DFT-LDA gives double perovskite Ba$_{2}$MnMoO$_{6}$ a density of states within about 0.4 eV of the Fermi level of 0.257 states/eV per atom, a spin polarisation near the Fermi level of 13.97 % and a largest spin moment on one atom of 3.975 μB. In the lab, it shows an ordered moment of 3.87 μB (for Mn, 1.5 K, neutron powder diffraction). r2SCAN meta-GGA gives a neutral nickel-site vacancy (4-fold site) in tetragonal Ni$_{3}$S$_{4}$ (I4$_{1}$/amd) (28 atoms/cell) a density of states within about 0.4 eV of the Fermi level of 0.505 states/eV per atom. DFT (PBEsol) predicts that a silicon-on-germanium substitution in cubic Mn$_{3}$Ge (Pm$\bar{3}$m) (x_Si = 25%) has a density of states within about 0.4 eV of the Fermi level of 1.081 states/eV per atom, a spin polarisation near the Fermi level of 48.18 %, a net spin moment of the cell of 19.91 μB and a largest spin moment on one atom of 1.659 μB. r2SCAN meta-GGA gives a neutral Fe vacancy (next to 4 Fe and 4 Sn) in Fe3Sn (Fm-3m) (32-atom cell) a density of states within about 0.4 eV of the Fermi level of 0.705 states/eV per atom, a spin polarisation near the Fermi level of -52.99 %, a net spin moment of the cell of 56.44 μB and a largest spin moment on one atom of 2.802 μB. r2SCAN meta-GGA gives an oxygen-on-carbon substitution (next to 2 Hf, 2 Nb and 2 Ta) in orthorhombic HfTaNb$_{2}$C$_{4}$ (Cmmm) (x_O = 6.25%) a density of states within about 0.4 eV of the Fermi level of 0.276 states/eV per atom. rSCAN predicts that Mn substituting for Cu in fluorite-type Al2Cu (Fm-3m) (1 in 8) has a density of states within about 0.4 eV of the Fermi level of 0.329 states/eV per atom, a spin polarisation near the Fermi level of -8.04 %, a net spin moment of the cell of 2.37 μB and a largest spin moment on one atom of 2.444 μB. DFT (PBE) predicts that a neutral Cu interstitial in BAlSb2 (R3m) (28-atom cell) has a density of states within about 0.4 eV of the Fermi level of 0.165 states/eV per atom. AM05 predicts that Mn substituting for Ge (next to 1 Ge and 3 Sn) in Ge3Sn (P3m1) (1 in 27) has a density of states within about 0.4 eV of the Fermi level of 0.149 states/eV per atom, a spin polarisation near the Fermi level of 5.16 %, a net spin moment of the cell of 3.376 μB and a largest spin moment on one atom of 3.314 μB. DFT (PBE) gives a neutral As vacancy in La2Co2AlAs (P4mm) (24-atom cell) a density of states within about 0.4 eV of the Fermi level of 0.922 states/eV per atom, a spin polarisation near the Fermi level of 1.63 %, a net spin moment of the cell of 1.534 μB and a largest spin moment on one atom of 0.339 μB. PBEsol+D3(BJ) predicts that a tin-on-antimony substitution (next to 1 Cd and 3 In) in trigonal SrInCdSb$_{2}$ (P3m1) (x_Sn = 25%) has a density of states within about 0.4 eV of the Fermi level of 0.248 states/eV per atom. DFT (PBE) predicts that a neutral Se-on-Pd antisite in PdSe2 (Pa-3) (24-atom cell) has a density of states within about 0.4 eV of the Fermi level of 0.548 states/eV per atom. MS2 gives HfZr2CN2 (P3m1) a density of states within about 0.4 eV of the Fermi level of 0.290 states/eV per atom. r2SCAN meta-GGA gives monoclinic Pt$_{2}$TiAl$_{6}$ (C2/m) a density of states within about 0.4 eV of the Fermi level of 0.551 states/eV per atom. DFT (PBEsol) predicts that a neutral missing W atom in Nb₂WCN₂ (Amm2) (30-atom cell) has a density of states within about 0.4 eV of the Fermi level of 0.326 states/eV per atom. r2SCAN+SOC predicts that a tantalum-on-tungsten substitution in orthorhombic ZrWMo$_{2}$Si$_{4}$ (Pmm2) (1-in-4 replacement) has a density of states within about 0.4 eV of the Fermi level of 0.452 states/eV per atom. DFT (PBE) gives tetragonal TiCd (P4/nmm) a density of states within about 0.4 eV of the Fermi level of 0.653 states/eV per atom. MS2 gives LiGa3 (Pm-3m) a density of states within about 0.4 eV of the Fermi level of 0.303 states/eV per atom. DFT (PBEsol) predicts that a sulfur-on-phosphorus substitution in trigonal Ga$_{2}$NP (P3m1) (11.1% S doping, -4.5% biaxial strain in the (0001) plane) has a density of states within about 0.4 eV of the Fermi level of 0.098 states/eV per atom. GFN1-xTB (tight binding) gives a sheet of NbMoS4 (under -1% of biaxial strain in its plane) a density of states within about 0.4 eV of the Fermi level of 0.592 states/eV per atom. r2SCAN+D3(BJ) gives a bismuth-on-tantalum substitution in trigonal TaMoS$_{3}$Se (P3m1) (1-in-4 replacement) a density of states within about 0.4 eV of the Fermi level of 0.173 states/eV per atom. DFT (PBEsol) predicts that trigonal Hf$_{4}$Al$_{2}$CN (P$\bar{3}$m1) has a density of states within about 0.4 eV of the Fermi level of 0.343 states/eV per atom. r2SCAN+rVV10 predicts that a neutral arsenic antisite on the indium site in orthorhombic Pt$_{10}$In$_{2}$AsP (Pmmm) (28 atoms/cell) has a density of states within about 0.4 eV of the Fermi level of 0.295 states/eV per atom. DFT-LDA gives a cadmium-on-indium substitution in hexagonal Ni$_{3}$InBi (P$\bar{6}$m2) (1-in-6 replacement) a density of states within about 0.4 eV of the Fermi level of 0.738 states/eV per atom. DFT (PBEsol) gives a lead-on-tantalum substitution (site 1 of 2) in monoclinic Zr$_{2}$Ta$_{3}$C$_{5}$ (C2/m) (x_Pb = 16.7%) a density of states within about 0.4 eV of the Fermi level of 0.282 states/eV per atom. DFT (PBEsol) gives TaVH (Cm) a density of states within about 0.4 eV of the Fermi level of 0.618 states/eV per atom. r2SCAN meta-GGA gives a neutral arsenic antisite on the iridium site in tetragonal IrNiAs (P4/nmm) (24 atoms/cell) a density of states within about 0.4 eV of the Fermi level of 0.335 states/eV per atom. DFT (PBEsol) predicts that monoclinic SnSi$_{2}$CGe$_{2}$ (Cm) has a density of states within about 0.4 eV of the Fermi level of 0.181 states/eV per atom. DFT (PBEsol) predicts that a cadmium-on-aluminum substitution in hexagonal Cr$_{4}$GaAlC$_{2}$ (P$\bar{6}$m2) (1-in-4 replacement) has a density of states within about 0.4 eV of the Fermi level of 0.859 states/eV per atom. DFT (PBEsol) predicts that a neutral tantalum-site vacancy in cubic TaB (Fm$\bar{3}$m) (32 atoms/cell) has a density of states within about 0.4 eV of the Fermi level of 0.212 states/eV per atom. GFN1-xTB (tight binding) gives 1T-TiS$_{2}$ (remark: doubtful: it relaxed to a cell whose proportions differ from the given one's by over 8%) a density of states within about 0.4 eV of the Fermi level of 0.575 states/eV per atom. DFT (PBEsol) gives a magnesium-on-silicon substitution in cubic Si$_{4}$Ge$_{3}$C (P$\bar{4}$3m) (1-in-16 replacement) a density of states within about 0.4 eV of the Fermi level of 0.211 states/eV per atom. DFT (PBEsol) predicts that an aluminum-on-silicon substitution in tetragonal Pt$_{2}$Si (I4/mmm) (1-in-8 replacement) has a density of states within about 0.4 eV of the Fermi level of 0.283 states/eV per atom.